With DFT-PBEsol, we obtain for Ga4SbP3 (No. 215) a speed of sound (longitudinal, polycrystalline) of 5.362 km s⁻¹, a polycrystalline shear wave velocity of 3.117 km s⁻¹ and a Debye temperature Θ_D from the average sound velocity of 367.3 K.

Calculations on villiaumite (sodium fluoride) with DFT-PBEsol yield a speed of sound (longitudinal, polycrystalline) of 5.713 km s⁻¹, a polycrystalline shear wave velocity of 3.365 km s⁻¹ and a Debye temperature Θ_D from the average sound velocity of 478.1 K. As measured, it has a longitudinal speed of sound of 5.663 km/s (NaCl structure, polycrystal, derived from elastic constants and density, VRH average), a transverse speed of sound of 3.33 km/s (cubic, single crystal, 298 K) and a Debye temperature of 492 K (NaCl structure, from elastic constants, near 0 K).

With DFT-PBE, we obtain for Sc3PbSe4 (Pm-3m) a speed of sound (longitudinal, polycrystalline) of 4.362 km s⁻¹, a polycrystalline shear wave velocity of 2.369 km s⁻¹ and a Debye temperature Θ_D from the average sound velocity of 276.8 K.

With DFT-PBEsol, we obtain for germanium carbide (No. 166) (uniaxial strain ∥ [0001]: +1.2%) a speed of sound (longitudinal, polycrystalline) of 7.621 km s⁻¹, a polycrystalline shear wave velocity of 4.808 km s⁻¹ and a Debye temperature Θ_D from the average sound velocity of 681.2 K.

Calculations on rock-salt calcium monoselenide (No. 225) (under 4 GPa) with PET-OMAD-S (machine-learned potential) yield a speed of sound (longitudinal, polycrystalline) of 5.304 km s⁻¹, a polycrystalline shear wave velocity of 3.005 km s⁻¹ and a Debye temperature Θ_D from the average sound velocity of 347.1 K.

Calculations on diamond cubic elemental tin ((001) plane strained biaxially by -2%) with DFT-PBEsol yield a speed of sound (longitudinal, polycrystalline) of 3.637 km s⁻¹, a polycrystalline shear wave velocity of 1.964 km s⁻¹ and a Debye temperature Θ_D from the average sound velocity of 201.3 K. Experimentally, unstrained Sn (I41/amd) has a longitudinal speed of sound of 3320 m/s (298 K, rolled) and a transverse speed of sound of 1.67 km/s (polycrystal, 295 K). Experimentally, unstrained Sn (gray, Fd-3m) has a Debye temperature of 210 K.

Calculations on Ta3NbC4 (Pm-3m) with PET-MAD-S 1.6 (machine-learned potential) yield a speed of sound (longitudinal, polycrystalline) of 5.837 km s⁻¹, a polycrystalline shear wave velocity of 3.274 km s⁻¹ and a Debye temperature Θ_D from the average sound velocity of 485.6 K.

With PET-MAD-S 1.6 (machine-learned potential), we obtain for NbTaMo2 (No. 225) a speed of sound (longitudinal, polycrystalline) of 4.738 km s⁻¹, a polycrystalline shear wave velocity of 2.527 km s⁻¹ and a Debye temperature Θ_D from the average sound velocity of 328.1 K.